First-principles data

| compound | space group | system | functional | mean atomic volume [A^3/atom] | measured |
|---|---|---|---|---|---|
| high quartz (SiO2) | - | under uniaxial strain of +1.2% in the [0001] direction | non-SCC DFTB (tight binding) | 13.0 | unstrained SiO2 (P6222): volume = 13.23 Å³/atom (diffraction) |
| MgZrBi | No. 129 | - | DFT-r2SCAN | 24.4 | - |